Within PET-MAD-S 1.6 (machine-learned potential), tetragonal hafnium niobium carbide Hf4NbC4 [I4/m] (biaxial ε∥ = -1%, (001) plane) is found to have a total energy per atom referenced to zero strain of 3.971 meV/atom and a mean in-plane normal stress in the tension-positive convention of -4.862 GPa.

Within EAM (force field), cubic Ta-Cu compound TaCu [Pm-3m] is found to have a stiffness matrix element C11 of 157.0 GPa, a stiffness matrix element C12 of 160.9 GPa and a stiffness matrix element C44 of 98.40 GPa.

Within optPBE-vdW, Ca2Au5Al2 [P4/mmm] (remark: doubtful) is found to have a DOS within ~0.2 eV of EF of 0.442 states/eV per atom.

Within PBEsol, rhombohedral Co-Al compound CoAl6 [R-3m] (magnetic moments reversed on every other (11-20) plane) is found to have a magnetization M of 0.00 Bohr magnetons per atom.

Within LDA, tetragonal niobium fluoride NbF4 [I4/mmm] is found to have a DOS within ~0.2 eV of EF of 0.661 states/eV per atom.

monoclinic Cr-W-Ta compound Cr3W6Ta2 [C2/m] was studied in HSE06, where its formation enthalpy equals 0.34 eV/atom.

tetragonal Zr-Ti-Ir-Cu compound ZrTiIr4Cu2 [P4/mmm] (under an applied pressure of 4 GPa) was studied in r²SCAN, where its length of lattice vector a equals 3.948 Å, its c-axis length equals 14.57 Å, its calculated density equals 15.14 g/cc, its mean nearest-neighbour distance equals 2.666 Å, its minimum first-shell distance around Cu equals 2.631 Å and its maximum distance from Cu to its first-shell neighbors equals 2.792 Å.

monoclinic yttrium copper silver selenide Y2CuAgSe4 [C2/m] (ordered C2/m structure with 100% unlike-atom pairs) was studied in optB88-vdW, where its average electron effective mass equals 0.55 mₑ.

Within PBEsol, MnP-type PdSi [Pnma] is found to have a DOS within ~0.2 eV of EF of 0.238 states/eV per atom.

Within PBEsol, perovskite RbCaH3 (biaxial ε∥ = +1.6%, (001) plane) is found to have a total energy per atom referenced to zero strain of 1.508 meV/atom and a mean in-plane normal stress in the tension-positive convention of 0.937 GPa.

Within LDA, tetragonal Al-Mo-Ru compound Al3MoRu2 [P4/mmm] (remark: doubtful: it includes the strain energy of another functional's geometry) is found to have a formation enthalpy of -0.45 eV/atom.

trigonal W3VS6Se2 [P3m1] was studied in optB88-vdW (remark: doubtful: it includes the strain energy of another functional's geometry), where its formation enthalpy equals -0.90 eV/atom.

monoclinic sodium copper manganese selenide NaCuMnSe2 [Cm] (biaxial ε∥ = +0.8%, (001) plane) was studied in r²SCAN, where its average electron effective mass equals 0.20 mₑ.

Within evGW@r2SCAN, cubic BaSi2 (+2.4% biaxial strain in (001), no Poisson relaxation) (remark: doubtful) is found to have a computed minimum vertical band gap of 0.336 eV. In experiments on BaSi2 (Pnma), the smallest direct gap is 1.39 eV (film, 500 nm, 295 K, direct absorption edge from photocurrent spectrum).

monoclinic yttrium niobium sulfide YNbS4 [C2/c] was studied in MACE-MPA-0 (machine-learned potential), where its mean atomic volume equals 22.0 Å³/atom.

orthorhombic strontium tin selenide SrSn2Se3 [Immm] (ε_[010] = -2.4%, uniaxial) was studied in PBEsol, where its total energy per atom referenced to zero strain equals 7.506 meV/atom and its tension-positive uniaxial stress equals -3.650 GPa.